Simulation summary

## cubic In₄As₃P (space group No. 215)
PET-OMat-S+D3(BJ) (machine-learned potential) results
remark: without LO-TO splitting
highest-frequency Γ mode without LO–TO splitting: 294 cm-1

## tetragonal NbP (niobium phosphide) (space group No. 109), (001)-plane biaxial strain: +2.25%
PET-OMat-S (machine-learned potential) results
remark: without LO-TO splitting
highest-frequency Γ mode without LO–TO splitting: 357 cm-1
experimental value: unstrained NbP (I41md): highest zone-centre phonon = 391 cm⁻¹ (single crystal, Raman at room temperature)

## hexagonal Al₂SeS (space group No. 187), (0001)-plane biaxial strain: +2.4%
PBE+D3(BJ) results
remark: without LO-TO splitting
highest-frequency Γ mode without LO–TO splitting: 468 cm-1

## tetragonal PbHfSr₂O₆ (space group No. 87)
SevenNet-l3i5 (machine-learned potential) results
remark: without LO-TO splitting
highest-frequency Γ mode without LO–TO splitting: 729 cm-1